Benchmark for CrBr3 (R-3)

Formation energy: calculated: LAK -1.094 eV/atom; HSEsol -1.106 eV/atom; HSE06 -1.102 eV/atom; PBEsol -0.762 eV/atom; r2SCANh -1.161 eV/atom; BEEF-vdW -0.85 eV/atom; r2SCAN0 -1.228 eV/atom; PBE0 -1.106 eV/atom; r2SCAN+D4 -1.094 eV/atom; SCAN -1.087 eV/atom; rVV10 -0.778 eV/atom; PBE -0.812 eV/atom; LDA -0.687 eV/atom; r2SCAN -1.09 eV/atom | lab: -427 kJ/mol, or -1.11 eV/atom (formation enthalpy, 298 K)
Bulk modulus: calculated: r2SCAN+U+rVV10 21.2 GPa; r2SCAN+rVV10 22 GPa | lab: 23 GPa (rhombohedral layered, ambient-pressure phase, 300 K, high-pressure X-ray powder diffraction)
Density: calculated: r2SCAN+U+rVV10 4.55 g/cm³; rev-vdW-DF2 4.609 g/cm³; rVV10 4.525 g/cm³; r2SCAN+rVV10 4.58 g/cm³ | lab: 4.68 g/cm³ (hexagonal, 298 K); 4.63 g/cm³; 4.75 g/cm³ (X-ray); 4.6 g/cm³
Cohesive energy: calculated: r2SCAN 2.96 eV/atom; r2SCAN+rVV10 3.13 eV/atom | lab: 2.94 eV per atom (heats of formation)
Volume: calculated: r2SCAN 28.21 Å³/atom; r2SCAN+rVV10 26.46 Å³/atom; PBE 31.94 Å³/atom; vdW-DF2 28.88 Å³/atom; LDA 24.33 Å³/atom; HSE06 31.24 Å³/atom; r2SCAN0 28.2 Å³/atom; optB88-vdW 26.73 Å³/atom; PBE0 31.21 Å³/atom; PBEsol 27.07 Å³/atom; r2SCAN+D4 26.92 Å³/atom; r2SCAN+U+rVV10 26.61 Å³/atom; r2SCANh 28.23 Å³/atom; rev-vdW-DF2 26.27 Å³/atom | lab: 25.74 Å³/atom (diffraction)
Net moment: calculated: r2SCAN 0.75 μB/atom; vdW-DF3-opt2 0.75 μB/atom; LDA 0.75 μB/atom; BEEF-vdW 0.75 μB/atom; LDA+U 0.75 μB/atom; SCAN 0.75 μB/atom; TPSS 0.75 μB/atom; vdW-DF-C09 0.75 μB/atom; HSE06 0.75 μB/atom; r2SCAN+D4 0.75 μB/atom; PBE0 0.75 μB/atom; PBE 0.75 μB/atom; PBEsol 0.75 μB/atom; LAK 0.75 μB/atom | lab: 0.75 μB (saturation moment per atom, layered rhombohedral, magnetization); 0.7125 μB (saturation moment per atom, single crystal, 2 K, magnetometry)
Band gap: calculated: LDA 1.13 eV; PBE0 3.61 eV; optB86b-vdW 1.25 eV; PBE 1.41 eV; PBEsol 1.28 eV; MS2 2.63 eV; HSE06 2.89 eV; BEEF-vdW 1.44 eV; optB88-vdW 1.38 eV; vdW-DF3-opt2 1.33 eV; r2SCAN0 4.08 eV; r2SCAN 1.94 eV; vdW-DF-C09 1.28 eV; PBE+U 1.74 eV | lab: 1.68 eV (optical gap, 4.2 K, optical absorption); 1.48 eV (optical gap, 1.6 K, photoluminescence)
Lattice constant a: calculated: PBE 6.441 Å; rVV10 6.388 Å; PBE0 6.401 Å; r2SCAN+rVV10 6.327 Å; BEEF-vdW 6.506 Å; LDA 6.181 Å; r2SCAN+D4 6.345 Å; HSE06 6.404 Å; PBEsol 6.289 Å; r2SCAN0 6.371 Å; vdW-DF-cx 6.299 Å; rev-vdW-DF2 6.322 Å; r2SCAN 6.387 Å; vdW-DF2 6.562 Å | lab: 6.27 Å (rhombohedral layered, 300 K, hexagonal setting, X-ray powder diffraction)
Curie-Weiss temperature: calculated: r2SCAN+rVV10 fit to orders 76 K; r2SCAN+U+rVV10 91 K | lab: 47 K (fit above about 100 K); 50 K; 51 K (fit above about 100 K)
Curie temperature: calculated: r2SCAN+U+rVV10 56 K; r2SCAN+rVV10 fit to orders, Monte Carlo 46 K | lab: 32.7 K (BiI3 type); 32.5 K (BiI3 type); 32.56 K (NMR); 34 K